First-principles data

Rh$_{2}$Ir$_{3}$ [I4/mmm, no. 139], (110) facet, film 7.6 angstroms in thickness by GGA-PBEsol => calculated band gap 0.00 eV
ordered Ga$_{0.8}$Al$_{0.2}$P$_{0.6}$Sb$_{0.4}$ [Cm, no. 8] by GGA-PBEsol => calculated band gap 0.50 eV
LaBrI$_{2}$ [Cmcm, no. 63], sheet, 1-layer by rVV10 => calculated band gap 2.37 eV
CuAg$_{4}$La$_{5}$ [P4/mmm, no. 123], (110) facet, film 7.8 angstroms in thickness by r²SCAN => calculated band gap 0.00 eV
HfVGa, (100) film, about 9 Å thick (on the ordered crystal's own axes), with Al for the outermost Ga by HSE => calculated band gap 0.00 eV
SnMgSr$_{2}$ [Fm$\bar{3}$m, no. 225], (110) facet, film 11.3 angstroms in thickness by HSE => calculated band gap 0.00 eV
Bi$_{2}$Sb$_{4}$S$_{4}$Te$_{5}$ [Cm, no. 8], sheet, 2L by optPBE-vdW => calculated band gap 0.39 eV
Ga$_{3}$ZnY$_{3}$Ge$_{2}$ [P$\bar{6}$2m, no. 189], (10$\bar{1}$0) facet, film 12.2 angstroms in thickness by HISS => calculated band gap 0.00 eV
GaF$_{3}$, (10-10) film, ~7 Å thick by HSE => calculated band gap 6.47 eV
CdBeSe$_{2}$ [Pna2$_{1}$, no. 33], (100) facet, film 13.5 angstroms in thickness by TASK => calculated band gap 3.27 eV
Ni$_{4}$TaP$_{2}$ [P4$_{2}$/mnm, no. 136], (001) facet, film 5.2 angstroms in thickness by GGA-PBEsol => calculated band gap 0.00 eV
RhMnCl$_{6}$ [C2, no. 5], sheet, 1-layer by HSE => calculated band gap 1.41 eV
TiSnO$_{3}$ [P2$_{1}$/m, no. 11], (010) facet, film 7.5 angstroms in thickness by HSE => calculated band gap 3.71 eV [expt.: bulk TiSnO3 (R-3): band gap = 1.82 eV (powder, diffuse reflectance)]
B$_{2}$CS [I$\bar{4}$2d, no. 122], (110) facet, film 10.2 angstroms in thickness by MVS => calculated band gap 1.15 eV
RhCo2Ni [P3m1], (11-20) surface, 7.7 Å film by r²SCAN => calculated band gap 0.00 eV
ordered Ta$_{0.5}$Nb$_{0.5}$Co$_{2}$Al [P4/mmm, no. 123] by GGA-PBEsol => calculated band gap 0.00 eV
AuPtCaSr [F$\bar{4}$3m, no. 216], (110) facet, film 5.1 angstroms in thickness by HSE => calculated band gap 0.00 eV
Al$_{5}$Ni$_{2}$Ti, (100) film, ca. 8 Å thick, in the ordered crystal's own setting, outermost Al sites occupied by Si by HSE => calculated band gap 0.00 eV
MoWVGe$_{6}$ [Fmm2, no. 42], (100) facet, film 4.6 angstroms in thickness by MS0 => calculated band gap 0.00 eV
Cu$_{5}$Pd$_{6}$Ta, (010) film, film thickness ca. 12 Å, Miller indices {110} in the underlying tetragonal lattice, Ag substitution at the outermost Cu positions by HSE => calculated band gap 0.00 eV
Tl$_{2}$LaAcTe$_{4}$ [P2/m, no. 10] by DD-PBE0 => calculated band gap 1.72 eV
TiBaS$_{4}$ [C2/c, no. 15], (001) facet, film 11.1 angstroms in thickness by HSE => calculated band gap 2.26 eV
Bi$_{2}$Mg$_{2}$Sr [C2/m, no. 12], (110) facet, film 9.0 angstroms in thickness by HISS => calculated band gap 1.35 eV
Sc$_{2}$SiS [R$\bar{3}$m, no. 166] by OFR2 => calculated band gap 0.00 eV